First-principles data

Task: estimate the r2SCAN meta-GGA result for Zr2Ni2P3 [P-1].
Answer: lattice parameter a 3.661 Å, b 6.973 Å and lattice parameter c 8.798 Å

Task: estimate the HSEsol result for the (100) surface plane of Fr4RbBr5 [Immm, No. 71] (10.2-Å-thick slab).
Answer: ionization potential (IP) 6.1 eV

Task: estimate the GGA-PBEsol result for Ni4Au3In3 [P2/m].
Answer: V/N 16 A^3/atom

Task: estimate the r2SCAN+SOC result for the (100) surface plane of Ir3Pt [I4/mmm, No. 139] (3.8-Å-thick slab).
Answer: vacuum work function 5.7 eV

Q: What does HSE06+D3(BJ) give for a sheet of Zr2Sn3S5Se5 [Cm] (1 layer) (remark: doubtful: it includes the strain energy of another functional's geometry)?
A: The formation energy from the elements is -0.8 eV per atom.

Task: estimate the HSE12s result for a (111) film of Pd6Zn2B (roughly 9 angstroms thick, using the ordered phase's crystallographic axes, outermost palladium atoms replaced by nickel).
Answer: vacuum work function 4.5 eV

Q: What does HSE06 hybrid DFT give for the (001) surface plane of BaIrP [Cmce, No. 64] (11.5-Å-thick slab) (remark: doubtful: it includes the strain energy of another functional's geometry)?
A: The surface energy per unit area is 1.4 J/m^2.

Task: estimate the CHGNet 0.3.0 (machine-learned potential) result for the (001) surface of Bi2O2S [Pnnm] (5.7 Å film).
Answer: surface energy per unit area 0.6 J/m^2

Task: estimate the r2SCAN0 result for Eu substituting for Gd in GdNbO4 [C2/c] (1 in 4) (remark: doubtful).
Answer: calculated widest DOS gap near the Fermi level E_F 4.965 eV
When GdNbO4 (C2/c) is measured, the optical gap is 4.93 eV (from a fit that allows for excitons, at an unstated temperature, by diffuse reflectance, on a powder).

Q: What does PBEsol+SOC give for Ir substituting for Si (IrSi) in reidite (ZrSiO4) (Ir doping level: 25%) (remark: doubtful)?
A: The cell spin magnetic moment is 0.412 μB, the largest atomic spin magnetic moment is 0.245 μB and the magnitude of the largest atomic orbital magnetic moment is 0.156 μB.

Q: What does GGA-PBEsol give for Ni substituting for Pt (NiPt) (next to 3 Mg and 6 Sn) in MgPtSn [P-62m, No. 189] (on 1 of 9 sublattice sites)?
A: The N(E) within ~0.4 eV of E_F is 0.344 states/eV per atom.

Q: What does r2SCAN meta-GGA give for In2Ga2BAs5 [Cm, No. 8]?
A: The formation energy from the elements is -0.2 eV per atom.

Task: estimate the HSE06 hybrid DFT result for a neutral Zr vacancy (Vac_Zr) in ZrV3Mo2N6 [P3m1, No. 156] (48-atom simulation cell, with respect to the elemental phases) (remark: doubtful: it includes the strain energy of another functional's geometry).
Answer: formation energy E_f 2.3 eV

Task: estimate the r2SCAN+rVV10 result for the (11-20) surface plane of NiAl6 [R-3, No. 148] (11.0-Å-thick slab).
Answer: calculated E_g 0.0 eV

Q: What does r2SCAN+rVV10 give for Ti substituting for Bi in Bi2Se3 [R-3c] (1 in 12)?
A: The cell spin magnetic moment is 1 μB and the largest atomic spin magnetic moment is 0.873 μB.

Task: estimate the HISS result for a (11-20) film of YCuP (roughly 8 angstroms thick, using the ordered phase's crystallographic axes, outermost copper atoms replaced by silver).
Answer: calculated E_g 0.0 eV

Task: estimate the MACE-MPA-0 (machine-learned potential) result for Cl substituting for Se (ClSe) (site 2 of 5) in Cd7ZnSe5Te3 [Pm, No. 6] (on 1 of 10 sublattice sites).
Answer: energy of substitution -0.1 eV

Q: What does r2SCAN meta-GGA give for MgCd2Zn5O8 [Pm, No. 6]?
A: The directional harmonic mean hole mass ⟨1/m_h*⟩⁻¹ is 0.562 m_0 and the E_mix (ref. Mg3Zn5O8 and Cd3Zn5O8, both Pm) is -6.990 meV per atom.

Task: estimate the MS-PBEl result for the (110) surface of MgNbPt2 [P4/mmm] (6.1 Å film).
Answer: vacuum work function 4.3 eV

Task: estimate the HSE06 hybrid DFT result for neutral Sb on the Al site (SbAl) (site 3 of 3) in In2Al3As3Sb2 [Imm2, No. 44] (50-atom simulation cell, with respect to the elemental phases) (remark: doubtful: it includes the strain energy of another functional's geometry).
Answer: formation energy E_f 2.4 eV

Task: estimate the r2SCAN meta-GGA result for a neutral N vacancy (VN) (next to 1 Mo and 3 Nb) in Nb2MoAl3N6 [P3m1, No. 156] (48-atom simulation cell) (remark: doubtful: the cells may differ in a second way, such as a distortion that only some of them made, so their differences needn't come from the stated change).
Answer: N(E) within ~0.4 eV of E_F 0.293 states/eV per atom

Task: estimate the r2SCAN meta-GGA result for the (11-20) surface of InAl3As3Sb [R3m] (8.4 Å film).
Answer: surface energy per unit area 0.6 J/m^2

Q: What does sX-LDA give for the (11-20) surface plane of InSbTe2 [R3m, No. 160] (10.7-Å-thick slab)?
A: The calculated E_g is 0.1 eV.

Q: What does r2SCAN meta-GGA give for Si substituting for Al (SiAl) in SrBi2Al2O7 [R32, No. 155] (on 1 of 8 sublattice sites)?
A: The energy of substitution is 1.3 eV.

Task: estimate the optB88-vdW result for Ir8Te9S3 [P1, No. 1] (remark: doubtful: it includes the strain energy of another functional's geometry).
Answer: E_mix (ref. Ir2S3 and Ir2Te3, both Pbcn) 85.12 meV per atom

Task: estimate the r2SCAN meta-GGA result for Sn [Pa-3, No. 205].
Answer: V/N 28 A^3/atom
In experiments on Sn (I41/amd), the volume is 27.06 Å³/atom (298 K, diffraction).

Task: estimate the HSE06 hybrid DFT result for the (10-10) surface plane of Ni2Si [P-62m, No. 189] (11.1-Å-thick slab).
Answer: N(E) within ~0.2 eV of E_F 0.324 states/eV per atom

Task: estimate the r2SCAN+rVV10 result for a neutral Ga vacancy (5-fold site) in La2Pd4Ga3Si [C222] (30-atom cell, from the pure elements).
Answer: formation energy E_f 2.0 eV

Q: What does GGA-PBEsol give for the (001) surface of NpAs [Fm-3m] (5.7 Å film)?
A: The mean nearest-neighbour distance is 2.862 Å, the film thickness measured between the outermost atomic centers is 3.372 Å and the shortest interatomic distance is 2.862 Å.

Q: What does GGA-PBEsol give for the (010) surface plane of DyWB4 [Pbam, No. 55] (11.6-Å-thick slab)?
A: The vacuum work function is 4.3 eV.

Q: What does N12 give for neutral In on the Al site (InAl) in In2AlBSb4 [P1, No. 1] (32-atom simulation cell, with respect to the elemental phases) (remark: doubtful: it includes the strain energy of another functional's geometry)?
A: The formation energy E_f is -0.3 eV.

Task: estimate the DD-r2SCANH result for a neutral In vacancy (VIn) (site 2 of 3) in In3Al4P6As [Cm, No. 8] (42-atom simulation cell) (remark: doubtful).
Answer: cell spin magnetic moment 3 μB